MgGe2O5 (P-1) was studied in r2SCAN, where its pressure derivative of the band gap equals 48.1 meV/GPa, its calculated band gap volume deformation potential equals -6.92 eV, its calculated a_V (lowest direct gap) equals -7.27 eV and its K equals 144 GPa.

FeON (I4/mmm) was studied in r2SCAN, where its pressure derivative of the band gap equals -7.5 meV/GPa, its calculated band gap volume deformation potential equals 1.14 eV, its calculated a_V (lowest direct gap) equals 1.14 eV, its log-log slope of magnetic moment versus volume equals 0.19 and its K equals 150 GPa.

Within r²SCAN+U, Fe3O2(PO4)2 (P21/c) is found to have a pressure derivative of the band gap of 38.9 meV/GPa, a calculated band gap volume deformation potential of -4.15 eV, a calculated a_V (lowest direct gap) of -3.68 eV, a log-log slope of magnetic moment versus volume of 0.12 and a K of 107 GPa.

V3MoO6 (vanadium molybdenum oxide) (R3) was studied in r²SCAN+U, where its pressure derivative of the band gap equals -14.2 meV/GPa, its calculated band gap volume deformation potential equals 3.07 eV, its calculated a_V (lowest direct gap) equals 3.05 eV, its log-log slope of magnetic moment versus volume equals 0.39 and its K equals 216 GPa.

SnSe (tin selenide) (R3m) was studied in r²SCAN+rVV10, where its pressure derivative of the band gap equals -85.7 meV/GPa, its calculated band gap volume deformation potential equals 3.16 eV and its K equals 36.8 GPa. Experiment gives SnSe (GeS-type orthorhombic (Phase I), Pnma) a bulk modulus of 39.8 GPa (powder, 300 K, EOS fit to synchrotron XRD P-V data).

Within r²SCAN+rVV10, Ba3Al2Sb4 (barium aluminum antimonide) (Pnma) is found to have a pressure derivative of the band gap of -28.4 meV/GPa, a calculated band gap volume deformation potential of 0.92 eV, a calculated a_V (lowest direct gap) of 1.10 eV and a K of 32.5 GPa.

Mg2B2O5 (P21/c) was studied in r2SCAN, where its pressure derivative of the band gap equals 62.0 meV/GPa, its calculated band gap volume deformation potential equals -7.67 eV, its calculated a_V (lowest direct gap) equals -7.68 eV and its K equals 124 GPa.

Dy2ZrS5 (Pnma) was studied in r2SCAN (remark: 4f levels left out), where its pressure derivative of the band gap equals -16.0 meV/GPa, its calculated band gap volume deformation potential equals 1.46 eV, its calculated a_V (lowest direct gap) equals 1.46 eV and its K equals 91.3 GPa.

Within r²SCAN+U, RbMnF4 (rubidium manganese fluoride) (P21/c) is found to have a pressure derivative of the band gap of -78.6 meV/GPa, a calculated band gap volume deformation potential of 3.24 eV, a calculated a_V (lowest direct gap) of 3.58 eV, a log-log slope of magnetic moment versus volume of 0.04 and a K of 41.2 GPa. As measured, RbMnF4 (P21/c) has a bulk modulus of 49 GPa (powder, 295 K, energy-dispersive X-ray diffraction under pressure).

Within r²SCAN+rVV10, Ba2BiAlS5 (Cmc21) is found to have a pressure derivative of the band gap of -17.4 meV/GPa, a calculated band gap volume deformation potential of 0.82 eV, a calculated a_V (lowest direct gap) of 0.39 eV and a K of 46.8 GPa.

Sr2GeSb2 (P21/c) was studied in r²SCAN+rVV10, where its pressure derivative of the band gap equals -12.1 meV/GPa, its calculated band gap volume deformation potential equals 0.44 eV, its calculated a_V (lowest direct gap) equals 0.04 eV and its K equals 36.3 GPa.

SrLaMnNbO6 (Pc) was studied in r²SCAN+U, where its pressure derivative of the band gap equals -48.3 meV/GPa, its calculated band gap volume deformation potential equals 7.08 eV, its calculated a_V (lowest direct gap) equals 7.06 eV, its log-log slope of magnetic moment versus volume equals 0.10 and its K equals 147 GPa.